| formula | space group | case | expt. | functional | remark | top zone-centre optical mode [cm^-1] |
|---|---|---|---|---|---|---|
| Mo₂Si₃C₅ | R3m | -0.5% uniaxial strain along [0001] | - | r2SCAN | without LO-TO splitting | 805 |
| La₄Ti₃O₁₂ | R3̄ | - | - | r2SCAN | without LO-TO splitting | 756 |
| CoTe₅ | P2/m | at 2 GPa | - | r2SCAN | without LO-TO splitting | 219 |
| Ga₄NP₂Sb | P3m1 | -1% uniaxial strain along [1-100] | - | MACE-MPA-0 (machine-learned potential) | without LO-TO splitting | 482 |
| lead bismuth oxybromide | I4mm | - | - | r2SCAN | without LO-TO splitting | 429 |
| AgSnSb | F4̄3m | +2.25% uniaxial strain along [001], other dimensions held | - | vdW-DF2 | without LO-TO splitting | 79 |
| BaSr₄N₂S₂ | C2/m | - | - | r²SCAN+D3(BJ) | without LO-TO splitting | 389 |
| B₂NAs | R3m | - | - | PBEsol | without LO-TO splitting | 1068 |
| manganese monophosphide | Cmcm | - | - | HSE06 | without LO-TO splitting | 530 |
| TiNbWAl | P4mm | at 5 GPa | - | PBEsol | without LO-TO splitting | 326 |
| Pb₂SnBr₆ | R3̄m | - | - | rVV10 | without LO-TO splitting | 153 |
| MgZnAl4O8 | R3m | - | - | r2SCAN | without LO-TO splitting | 797 |
| trinickel silicide | Pm3̄m | - | - | GFN1-xTB (tight binding) | without LO-TO splitting | 161 |
| ScGaAl2N4 | P3m1 | - | - | PET-OMat-S (machine-learned potential) | without LO-TO splitting | 750 |
| Au₂HPS₄ | P1 | - | - | r2SCAN | without LO-TO splitting | 2609 |
| LuCuO₂ | R3̄m | -1% biaxial strain in the (10-10) plane | - | PBEsol | without LO-TO splitting | 702 |
| GaAl₅SbAs₅ | P3m1 | -4.5% biaxial strain in the (0001) plane, other dimensions held | - | PBEsol | without LO-TO splitting | 404 |
| palladium diarsenide | C2/c | - | - | PET-OMAD-S (machine-learned potential) | without LO-TO splitting | 269 |
| PtAlPb | F-43m | - | - | r2SCAN | without LO-TO splitting | 188 |
| Sb4Se3 | R-3m | - | - | rVV10 | without LO-TO splitting | 181 |
| In₂AlGaS₆ | P1 | on the lattice of In2AlGaSe6 | - | r2SCAN | without LO-TO splitting | 473 |
| Fe₆TlGe | P4/mmm | - | - | PBEsol | without LO-TO splitting | 271 |
| MgAg₂SnSe₄ | P4̄2m | -3% uniaxial strain along [001] | - | r2SCAN | without LO-TO splitting | 279 |
| LaCdAsO | P4/nmm | on the lattice of LaZnAsO | - | PBEsol | without LO-TO splitting | 430 |
| Mg₂ScPd₃ | P4/mmm | +3% uniaxial strain along [110] | - | HSE06 | without LO-TO splitting | 311 |
| LiGeN | P6₃mc | - | - | PBEsol | without LO-TO splitting | 636 |
| Ca4AsS2Cl | I4/mmm | - | - | r2SCAN | without LO-TO splitting | 237 |
| rhombohedral tungsten disulphide | - | at 2 GPa | WS2 (P63/mmc) at ambient pressure: highest zone-centre phonon 438.3 cm⁻¹ (powder, 300 K, infrared reflectance) | r²SCAN+D3(BJ) | without LO-TO splitting | 442 |
| HfSn₂O₆ | Cm | - | - | r2SCAN | without LO-TO splitting | 766 |
| ThOsH6 | R-3m | at 4 GPa | - | SevenNet-l3i5 (machine-learned potential) | without LO-TO splitting | 2227 |
| CdGaAsS | R3m | - | - | r2SCAN | without LO-TO splitting | 315 |
| Cu₃Sn | P6₃/mmc | - | - | PET-MAD-S 1.6 (machine-learned potential) | without LO-TO splitting | 218 |